DFT results

| Crystal | Symmetry | experiment | Theory | Remark | Least direct gap by G0W0 from HSE06 [eV] | Excess of the least direct gap over the band gap by G0W0 from HSE06 [eV] |
|---|---|---|---|---|---|---|
| orthorhombic Al5Sb3Te3 | Pmm2 | - | G₀W₀@HSE06 | - | 2.10 | 0.07 |
| tetragonal ZnSe2 (zinc diselenide) | P-42_1m | - | G₀W₀@HSE06 | - | 3.06 | 0.35 |
| hexagonal Ta7HoO19 | P-6c2 | - | G₀W₀@HSE06 | 4f levels left out | 5.50 | 0.00 |
| monoclinic Al2GaN3 | Cm | Al2GaN3 (alloy, P63mc): band gap 4.87 eV (film, optical transmittance and reflectance) | G₀W₀@HSE06 | - | 5.54 | 0.00 |